{"formula": "tetragonal AgCuIn2S4(100)", "sg": "I-42m, no. 121", "case": "8.5 Å film", "xc": "HSE06", "E_vac − E_CBM [eV]": 5.14}
{"formula": "tetragonal CaMoO4", "sg": "I41/amd, no. 141", "xc": "DD-RSH-CAM", "calculated maximum gap around the Fermi energy [eV]": 7.287, "calculated gap between the highest occupied and lowest unoccupied levels [eV]": 7.287, "expt.": "CaMoO4 (tetragonal scheelite, I41/a): band gap = 4.5 eV (single crystal, optical absorption)"}
{"formula": "orthorhombic Ru2CoAl3", "sg": "Fmmm, no. 69", "case": "Zn-on-Al substitution (next to 2 Co and 6 Ru), 1 in 12", "xc": "HSE06", "mean density of states in a window of roughly ±0.4 eV centred on E_F [states/eV per atom]": 0.371}
{"formula": "CaZn2P2", "sg": "P-3m1", "xc": "r²SCAN", "a-axis length [angstrom]": 4.014, "lattice constant c [angstrom]": 6.822, "expt.": "a = 4.038, c = 6.836 Å (CaAl2Si2 type, X-ray diffraction)"}